Calculated properties

Compound  Symmetry  Case  experiment  Method  Theoretical band gap [eV]
MgNa2Br2Cl2  I4/mmm  -  -  HSE  5.03
Al4NP2As  P3m1  -  -  PBE0  1.24
MgBaS2  Pmmn  -  -  LDA (VWN)  2.13
Xe  Fm-3m  -  Xe (solid, Fm-3m): band gap 9.33 eV  HISS+SOC  7.39
FeC4O4  Ibam  -  -  rev-vdW-DF2  2.01
Nb6TaZr  Amm2  shear strain of +2.4% between the [001] and [010] directions  -  HISS  0.00
NiPtRu6  P4/nmm  -  -  r²SCAN  0.00
InKRbP  P63mc  lattice fixed to that of RbKNaP  -  sX-LDA  0.35
Cu2NiBa  R3m  +1% biaxial strain parallel to (0001)  -  GGA-PBEsol  0.00
AlGeTaO6  P42nm  -  -  GW (G0W0 from r2SCAN)  3.94
K3BrI2  Imm2  -  -  HSE  4.90
MgCu2SiSSe3  Cm  +1.6% biaxial strain in the (001) plane, other dimensions held  -  WC  0.95
C2H6O6  P21/c  -  -  r2SCAN+D3(BJ)  4.12
In4Al2La3  C2/m  -  -  HSE  0.00
Pt2Zr3Mg  P4/mmm  -  -  r²SCAN  0.00
B2AsBi  R3m  -1% [11-20] uniaxial strain  -  r²SCAN  0.24
AsSb  Fm-3m  -  AsSb (R3m): band gap 0 eV (metallic, no gap)  vdW-DF3-opt1  0.00
ordered MgSb0.5As1.5  Cmc21  -  -  mTASK  1.33
CoTeCl  P21/m  -  -  B3LYP  2.02
Zn3LiKO4  Cm  -  -  SG4  1.58
Pt3SSe2Te3  P3m1  -  -  HSE  0.00
La4FeCuCo2Ge8  Cm  -1.5% biaxial strain in the (001) plane  -  HSE  0.00
Ag3Ni2Y3  P-62m  -  -  DFT-LDA  0.00
Cd2AgCu3Si2Se8  C2  -  -  HSE  1.48